First-principles data

- Ir2 Si2 Sr1 (I4/mmm), (100) surface, 4.1 Å film: GGA-PBEsol density of states within about 0.2 eV of the Fermi level 0.646 states/eV per atom
- Al1 Ga3 Mg2 O8 (C2/m), neutral gallium vacancy (VGa) (6-fold site), 28-atom cell: r²SCAN net spin moment of the cell 3 μB, largest spin moment on one atom 0.576 μB
- Sc3BPb (R-3m), Mg substituting for Pb, 1 in 7: CAM-B3LYP (remark: doubtful: the moment doesn't fit the electron count, so bands are partly filled on this k-mesh) theoretical gap between filled and empty levels 0.000 eV, net spin moment of the cell 0.999 μB, largest spin moment on one atom 0.039 μB
- Be1 Mg1 O4 Zn2 (I-42m), (100) surface, 4.4 Å film: r²SCAN mean distance to the nearest neighbour 1.746 Å, distance between the film's outermost nuclei 3.740 Å, shortest distance between two atoms 1.596 Å
- ordered GaTe0.5S0.5 (P63mc), isolated sheet, 2 layers: HSE06+D3(BJ) theoretical band gap 1.26 eV
- Cs2 I4 Mg1 (I4/mmm): vdW-DF2 shear modulus (Hill average) 4.79 GPa, Young's modulus (Hill average) 12.84 GPa, elastic constant C11 21.87 GPa, elastic constant C12 7.06 GPa, elastic constant C13 9.39 GPa, elastic constant C33 25.90 GPa
- Au1 Ba1 Mg2 Si1 (I4mm), indium replacing gold (InAu), 1 in 5: AM05 density of states within about 0.4 eV of the Fermi level 0.403 states/eV per atom
- Bi1 In4 (C2/m), (001) surface, 16.5 Å film: HSE12s (remark: doubtful) density of states within about 0.2 eV of the Fermi level 0.416 states/eV per atom
- Mo1 Ta2 (I4/mmm), (110) surface, 9.1 Å film: r²SCAN mean distance to the nearest neighbour 2.692 Å, distance between the film's outermost nuclei 6.742 Å, shortest distance between two atoms 2.661 Å
- stannite Cu2HgSnSe4, palladium replacing tin (PdSn), 1 in 5: r2SCAN+rVV10 substitution energy 1.34 eV
- In1 Ni3 (P63/mmc), arsenic replacing indium (AsIn), 1 in 6: r²SCAN spin polarisation near the Fermi level -38.16 %, largest spin moment on one atom 0.298 μB
- Pt3 Si2 Sr1 (P63/mmc), iridium replacing platinum (IrPt) (7-fold site), 1 in 18: GGA-PBEsol (remark: doubtful) density of states within about 0.4 eV of the Fermi level 0.422 states/eV per atom
- Co4 Fe4 Ni4 Pd1 Pt3 (C2/m): EAM (force field) shear modulus (Hill average) 55.04 GPa, Young's modulus (Hill average) 149.9 GPa, highest zone-centre vibration of the computed cell 283.5 cm⁻¹, energy of mixing from CoFePdNi and CoFePtNi in the P2/m structure 6.853 meV/atom, Poisson's ratio (Hill average) 0.362, longitudinal speed of sound in a polycrystal 4.580 km/s
- K1 O5 Ru1 Sr2 (Immm), (010) surface, 6.1 Å film: r²SCAN (remark: not the ground state) surface energy 0.94 J/m²
- Hf3TaSb4 (R3): r²SCAN density of states within about 0.4 eV of the Fermi level 0.370 states/eV per atom, shear modulus (Hill average) 62.16 GPa, Young's modulus (Hill average) 160.2 GPa, Poisson's ratio (Hill average) 0.288, longitudinal speed of sound in a polycrystal 4.236 km/s, transverse speed of sound in a polycrystal 2.310 km/s
- Br6 Li2 Pt1 (P-31m): mBEEF (remark: doubtful: it includes the strain energy of another functional's geometry) formation energy -1.07 eV per atom
- Co1 Sn1 Tc1 Ti1 (F-43m), (110) surface, 8.7 Å film: AM05 work function 4.11 eV
- Al3 Rh2 Ru1 (P4/mmm), neutral aluminum vacancy (VAl) (14-fold site), 24-atom cell: OFR2 density of states within about 0.4 eV of the Fermi level 0.514 states/eV per atom
- F3 Li2 Rb1 (I4/mmm), (100) surface, 9.6 Å film: r²SCAN ionization potential 7.17 eV
- AgInTiS3 (Cmcm), (010) surface, 22.7 Å film: r²SCAN mean distance to the nearest neighbour 2.457 Å, distance between the film's outermost nuclei 20.73 Å, shortest distance between two atoms 2.315 Å
- Be1 P2 (P41212), (001) surface, 4.2 Å film: DFT-LDA electron affinity 4.38 eV
- Co2 Ni2 Ru3 (Cm), (010) surface, 5.1 Å film: HISS (remark: doubtful: the run may have ended in a false, metastable or unconverged electronic or spin state) density of states within about 0.2 eV of the Fermi level 0.244 states/eV per atom, spin polarisation near the Fermi level -8.37 %, largest spin moment on one atom 2.432 μB
- Hg8N4ICl3 (P-3m1): PET-OMat-S (machine-learned potential) formation energy 0.12 eV per atom
- ordered Mg0.5Zn0.5S (P3m1): HSE theoretical widest gap near the Fermi level 3.683 eV, theoretical gap between filled and empty levels 3.683 eV
- ordered W0.25Mo1.75N (Pmm2): r²SCAN lattice constant a 4.210 Å, lattice constant b 4.238 Å, lattice constant c 8.142 Å
- BeCu (Pm-3m): WC density of states within about 0.4 eV of the Fermi level 0.232 states/eV per atom
- Cu1 Fr1 O1 (Cmcm), (100) surface, 6.1 Å film: HSE theoretical band gap 1.57 eV
- ZrS2 (Fd-3m): GGA-PBEsol bulk modulus 42 GPa [experiment: ZrS2 (P-3m1): bulk modulus 32.7 GPa (powder, synchrotron XRD without pressure medium)]
- Cl2 I2 Mg1 Rb2 (I4/mmm), (100) surface, 5.1 Å film: HISS+SOC theoretical band gap 4.80 eV
- Te2 V1 (P-3m1), platinum replacing vanadium (Pt(V)), 1 in 9: r2SCAN+rVV10 substitution energy -0.18 eV
- Cd1 Sn4 Te5 (I4/m): HSE theoretical band gap 0.00 eV
- Ga1 Pd2 Sr2 (Immm): MACE-MPA-0 (machine-learned potential) volume 24.7 Å³ per atom